1. Y3PSbAs (C2/m): PET-OMAD-S (machine-learned potential) cell volume per atom 24.7 Å³ per atom
2. FePt4Ni4 (I4/mmm): EAM (force field) cell volume per atom 12.4 Å³ per atom
3. Mg3RhAg2 (P4/mmm): DFT (r2SCAN) cell volume per atom 16.9 Å³ per atom
4. ordered Rb0.5Cs0.5Au2As0.5P0.5 (F222): r2SCAN+rVV10 cell volume per atom 32.6 Å³ per atom
5. LaSbO4 (I41/a): MACE-MPA-0 (machine-learned potential) cell volume per atom 14.7 Å³ per atom
6. Sc2ZrTaNi8Ga4 (Imm2): DFT-PBEsol cell volume per atom 13.8 Å³ per atom
7. TiNi2Cu (P4/mmm): DFT (r2SCAN) cell volume per atom 12.0 Å³ per atom
8. elpasolite Rb2NaNiF6: DFT (r2SCAN) (remark: doubtful: the run may have ended in a false, metastable or unconverged electronic or spin state) cell volume per atom 14.7 Å³ per atom
9. MgBePb2P4 (I-4): PET-OMat-S (machine-learned potential) cell volume per atom 23.9 Å³ per atom
10. BaScAuSe3 (P21/m): DFT (r2SCAN) cell volume per atom 25.9 Å³ per atom
11. Li3TbBi2 (P-3m1): DFT-PBEsol cell volume per atom 22.2 Å³ per atom; vs experiment: volume 22.48 Å³/atom (200 K, diffraction)
12. Ti2WCo3Al2Ge (Pm): PET-OMat-S (machine-learned potential) cell volume per atom 13.8 Å³ per atom
13. Co3Si (I4/mmm): DFT-PBEsol cell volume per atom 10.4 Å³ per atom
14. Cr3Co (Pm-3n): DFT (r2SCAN) cell volume per atom 11.1 Å³ per atom
15. MnAl3 (P42/mnm): DFT-PBEsol cell volume per atom 15.9 Å³ per atom
16. CrRu (Pm-3m): SevenNet-l3i5 (machine-learned potential) cell volume per atom 13.2 Å³ per atom
17. Ti3In (Pmmn): DFT (r2SCAN) cell volume per atom 18.0 Å³ per atom
18. Mg2Pt4AlGa3 (Fmm2): PET-MAD-S 1.6 (machine-learned potential) cell volume per atom 16.8 Å³ per atom
19. ordered Y4BiTe1.5S1.5 (C2/m): DFT (r2SCAN) cell volume per atom 27.1 Å³ per atom
20. ZnTe (P6422): r2SCAN+rVV10 cell volume per atom 25.5 Å³ per atom; vs experiment: ZnTe (F-43m): volume 28.08 Å³/atom (diffraction)
21. ordered Si0.75Ge0.25S2 (I-42m): MACE-MPA-0+D3(BJ) (machine-learned potential) cell volume per atom 20.8 Å³ per atom
22. Fe2PdNi2 (P4/mbm): EAM (force field) cell volume per atom 12.3 Å³ per atom
23. MoPt2Ag (P4/mmm): PET-MAD-S 1.6 (machine-learned potential) cell volume per atom 15.7 Å³ per atom
24. Zr2S (P-3m1): hybrid DFT (HSE06) cell volume per atom 20.0 Å³ per atom
25. Cs2Tl3Cl5 (C2/m): DFT (r2SCAN) cell volume per atom 37.2 Å³ per atom
26. MgZn2HgSTe3 (Pm): TPSSh cell volume per atom 29.1 Å³ per atom
27. ordered Ir2Mg0.5Zn0.5Al (I4/mmm): DFT (r2SCAN) cell volume per atom 13.7 Å³ per atom
28. LaAuAs (P3m1): PET-OMAD-S (machine-learned potential) cell volume per atom 23.3 Å³ per atom
29. RhPt2 (I41/amd): PET-MAD-S 1.6 (machine-learned potential) cell volume per atom 14.8 Å³ per atom
30. ordered MgTe0.5S0.5 (Cmmm): DFT (r2SCAN) cell volume per atom 28.8 Å³ per atom
31. ordered WPd6In0.5Ga0.5 (I4/mmm): DFT (r2SCAN) cell volume per atom 15.2 Å³ per atom
32. ordered NpAs0.5P0.5 (P4/mmm): DFT (r2SCAN) cell volume per atom 21.9 Å³ per atom